Mg2C3 [C2/m], +2.4% uniaxial strain along [001]
functional: DFT-LDA
E_strained − E_unstrained: 1.557 meV atom⁻¹
σ_uniaxial (tensile > 0): 2.002 GPa

Na2CsAs [R-3m, #166]
functional: DFT (PBEsol)
bulk modulus B: 13 GPa

Zn2MgTe3 [Pmn21, #31]
functional: DFT (r2SCAN)
calculated Eg^dir: 2.065 eV

InCd2CuSe4 [Cm, #8]
functional: BEEF-vdW
formation energy: -0.50 eV per atom

Ti2V [Cmcm]
functional: hybrid DFT (HSE06)
remark: doubtful: the k-mesh, or the interpolation on it, may be too coarse
DOS near EF (about ±0.2 eV): 0.761 states/eV per atom

MgZrCo4 [F-43m]
functional: hybrid DFT (HSE06)
mean atomic volume: 14.3 Å³/atom

MoYGe [P4/nmm, #129]
functional: hybrid DFT (HSE06)
remark: doubtful
mean atomic volume: 19.7 Å³/atom

Pb3MgSe3Te [R3m, #160]
functional: GFN1-xTB (tight binding)
c44: 20.64 GPa
Poisson's ratio (Voigt–Reuss–Hill average): 0.325
longitudinal wave velocity of the polycrystalline aggregate: 3.138 km/s
transverse wave speed cT in a polycrystalline solid: 1.596 km/s
ΘD (elastic): 175.6 K

Rb2CrBr4 [I4/mmm]
functional: r²SCAN+rVV10
mean atomic volume: 32.9 Å³/atom

In2Ba3O6 [I4/mmm, #139], +1% biaxial strain in the (110) plane
functional: DFT (r2SCAN)
lowest q = 0 optical phonon frequency ν_opt (minus sign if imaginary): 56.05 1/cm
mean high-frequency relative permittivity: 4.233
directionally averaged long-wavelength refractive index: 2.057

W5TaTi2 [C2/m, #12], +4.5% biaxial strain in the (001) plane
functional: DFT (r2SCAN)
cell length a: 5.775 Å
b lattice parameter: 9.392 Å
c lattice constant: 5.345 Å
density: 14.73 g/cm3
average distance from each atom to its closest neighbor: 2.670 Å
shortest bond length from Ta to its first coordination sphere: 2.673 Å

Co2Zn2N [P4/mmm, #123]
functional: DFT (PBEsol)
DOS near EF (about ±0.4 eV): 0.652 states/eV per atom
spin polarization near the Fermi level: -7.07 %
highest phonon frequency at q = 0 for the cell used in the calculation: 660.3 1/cm
maximum site-projected spin moment: 0.561 μ_B

ordered Ge0.125Si0.875 [I-42m, #121]
functional: DFT-LDA
calculated Eg^dir: 0.570 eV

Ce2O2Te [P-3m1, #164]
functional: DFT (PBEsol)
magnetization M: 0.40 μB per atom

marcasite FeTe2, at 4.5 GPa
functional: DFT (r2SCAN)
mean atomic volume: 20.3 Å³/atom
expt.: FeTe2 (Pnnm) at ambient pressure: volume = 21.44 Å³/atom (diffraction)

B2NP [P-4m2, #115], +2.4% biaxial strain in the (001) plane, other dimensions held
functional: LAK
mh* (harmonic average over directions): 0.312 m_e
E_strained − E_unstrained: 16.15 meV atom⁻¹
mean in-plane stress (negative in compression): 11.94 GPa

ordered In0.25Ga0.5Al0.25Sb [P-42m, #111]
functional: DFT-LDA
calculated Eg^dir: 0.147 eV

NiCo3Si8 [Pm-3m, #221], +4.5% biaxial strain in the (110) plane
functional: optB88-vdW
mean atomic volume: 13.6 Å³/atom

Zn2GaPN4 [I-4], +3% biaxial strain in the (001) plane, other dimensions held
functional: M06-SX
calculated Eg^dir: 4.308 eV

HgPbNa2Cl6 [R3, #146]
functional: DFT (r2SCAN)
density: 4.105 g/cm3
average distance from each atom to its closest neighbor: 2.715 Å
cell length a: 7.023 Å
c lattice constant: 18.93 Å
average nearest-neighbor distance around Na (CN = 6): 2.813 Å

ordered In0.5Ga1.5NAs [P3m1, #156]
functional: DFT (r2SCAN)
formation energy: -0.07 eV per atom

Cd4BeSeTe4 [R3m, #160]
functional: DFT (r2SCAN)
remark: without LO-TO splitting
top zone-centre optical mode: 461 1/cm

NiRhMo2 [Pmmm, #47]
functional: DFT (PBEsol)
mean atomic volume: 13.5 Å³/atom

GaBP2 [P-4m2, #115]
functional: WC
formation energy: -0.18 eV per atom

Ga2BaO4 [P6322, #182]
functional: r²SCANh+SOC
calculated VBM–CBM gap: 4.53 eV

InKO2 [P63/mmc, #194]
functional: DFT (r2SCAN)
remark: without LO-TO splitting
top zone-centre optical mode: 515 1/cm

LaYMo2N6 [Amm2], -2.25% biaxial strain in the (010) plane, other dimensions held
functional: DFT (PBEsol)
remark: doubtful
total (electronic + ionic) dielectric constant: 25.2

SnAu2MgTe4 [I-4, #82]
functional: hybrid DFT (HSE06)
calculated VBM–CBM gap: 0.34 eV

Sn2CdSrO6 [R3, #146]
functional: DFT (r2SCAN)
total (electronic + ionic) dielectric constant: 11.1

Ba3GeS4O [R3m, #160]
functional: DFT (r2SCAN)
mean atomic volume: 28.8 Å³/atom

Pb4SeTe3 [P4/mmm], -3% biaxial strain in the (110) plane
functional: r²SCAN+rVV10
E_strained − E_unstrained: 28.50 meV atom⁻¹
mean in-plane stress (negative in compression): -4.982 GPa

Al3Zr2Hf2 [P6/mmm, #191]
functional: DFT-LDA
DOS near EF (about ±0.2 eV): 0.540 states/eV per atom